γ-GaSe
functional: HSE06+D3
calculated band gap: 1.9 eV
lab value: band gap = 2.1 eV (Photoluminescence)

ordered SrS₀.₇₅Se₀.₂₅ [P4/mmm], at 0.5 GPa
functional: PBE0-1/3
calculated band gap: 4.5 eV

Pd₉Mg₂Cd [P3̄m1]
functional: HISS
calculated band gap: 0.0 eV

CdZn₃S₃Te [P3m1], at 2 GPa
functional: DD-RSH-CAM
calculated band gap: 1.6 eV

CaCu₂SiAs [I4mm], on the lattice of CaPd2SiAs
functional: DFT-HSE06
calculated band gap: 0.0 eV

Tl₃SbSe₃ [R3m], on the lattice of Tl3AsSe3
functional: TPSSh
calculated band gap: 1.1 eV

GeSi₆C [P3m1]
functional: HSE12s
calculated band gap: 0.0 eV

ordered Hf₀.₅Zr₀.₅Ge [Pm]
functional: TM
calculated band gap: 0.0 eV